- Ga3Al2Sb2As3 in R3m: PBE+D3(BJ) calculated VBM–CBM gap 0.00 eV
- orthorhombic BaTiO3, under 9 GPa: HSE06 hybrid DFT calculated VBM–CBM gap 3.45 eV [experimental value: BaTiO3 (P4mm): band gap = 3.3 eV (n-type)]
- Ti2MoFe in P2/m, +2% strain along [001], no Poisson relaxation: DFT (PBE) calculated VBM–CBM gap 0.00 eV
- ZnTe in P6422: HSE06@PBE calculated VBM–CBM gap 1.28 eV [experimental value: ZnTe (F-43m): band gap = 2.26 eV]
- zinc-blende GaN, biaxially strained by +3% in the (110) plane, cell otherwise fixed: r2SCAN meta-GGA calculated VBM–CBM gap 1.64 eV [experimental value: unstrained GaN (β, F-43m): band gap = 3.23 eV (300 K, direct)]
- RbScO2 in P63/mmc, biaxially strained by -4.5% in the (0001) plane, cell otherwise fixed: HSEsol calculated VBM–CBM gap 4.96 eV
- YLuTa2O8 in P2, +3% [100] uniaxial strain: SCAN calculated VBM–CBM gap 4.47 eV
- Sc2SnHfO6 in R-3, at 3 GPa: DFT (PBEsol) calculated VBM–CBM gap 2.40 eV
- CdHgZnTe3 in P3m1: HSE06 hybrid DFT calculated VBM–CBM gap 0.50 eV
- NbTiCN in Cm: LAK calculated VBM–CBM gap 0.00 eV
- InGaAlAs3 in P3m1: PBEsol0 calculated VBM–CBM gap 1.25 eV
- wurtzite MgTe, under 3 GPa: DFT (PBEsol) calculated VBM–CBM gap 2.47 eV [experimental value: MgTe (β, wurtzite, P63mc) at ambient pressure: band gap = 3.49 eV (direct)]
- Nb3Mo3Co7 in R3m: DFT-LDA calculated VBM–CBM gap 0.00 eV
- MnFeNi in P3m1: r2SCAN meta-GGA calculated VBM–CBM gap 0.00 eV
- Zr2Se3S in Cm, +1% biaxial strain in the (100) plane, other dimensions held: DFT-LDA (remark: doubtful: the gap is so narrow that the bands may be crossed or inverted) calculated VBM–CBM gap 0.14 eV
- ordered Ba0.5Sr0.5F2 in P4/mmm: r2SCAN meta-GGA calculated VBM–CBM gap 7.04 eV
- In3Al2GaSb3As3 in Cm: r²SCAN+rVV10 calculated VBM–CBM gap 0.00 eV
- Rb2Se3 in Cc, cell parameters taken from K2Se3: DFT (PBEsol) calculated VBM–CBM gap 0.62 eV
- BiBO3 in Pnma, at 3 GPa: HSEsol calculated VBM–CBM gap 4.05 eV
- AgNO3 in R3m: GW (G₀W₀@PBE) calculated VBM–CBM gap 4.00 eV
- MoVSn2Se8 in Pm, biaxial ε_∥ = +1.6%, (001) plane: rev-vdW-DF2 calculated VBM–CBM gap 0.00 eV
- LuScTa2Se8 in Cm, biaxial ε_∥ = +3%, (010) plane: DFT (PBE) calculated VBM–CBM gap 0.85 eV
- ordered In0.75Ga0.25N in P3m1, biaxial ε_∥ = +2.4%, (10-10) plane: LAK calculated VBM–CBM gap 0.20 eV
- α-GeTe in R3m: r2SCAN meta-GGA calculated VBM–CBM gap 0.40 eV [experimental value: optical gap = 0.8 eV (crystalline, approximate absorption edge, probably Burstein-shifted above the true gap)]
- In4Ga4SSe7 in P3m1: vdW-DF-cx calculated VBM–CBM gap 0.45 eV
- TiW in Cmmm, biaxially strained by +2% in the (001) plane, cell otherwise fixed: revPBE calculated VBM–CBM gap 0.00 eV
- Ti4MoN5 in R-3m, -3% [0001] uniaxial strain: DFT (PBE) calculated VBM–CBM gap 0.00 eV
- FePtNi2 in Pmma, -2.4% [100] uniaxial strain: DFT (PBEsol) calculated VBM–CBM gap 0.00 eV
- CdNbSb2 in P3m1: SCAN calculated VBM–CBM gap 0.00 eV
- In2Ga2AsSb3 in Imm2, under 0.5 GPa: r2SCAN meta-GGA calculated VBM–CBM gap 0.00 eV
- PbSnCl4, 2D sheet, uniaxially strained by +2% along a shortest lattice vector: HSE06@PBE (remark: doubtful: the step to a band edge, which was taken from another method's bands, may not hold here) calculated VBM–CBM gap 3.29 eV
- InGa3AlSb5 in Imm2: PBE+D4 (remark: doubtful: so small a gap may close between the k-points) calculated VBM–CBM gap 0.08 eV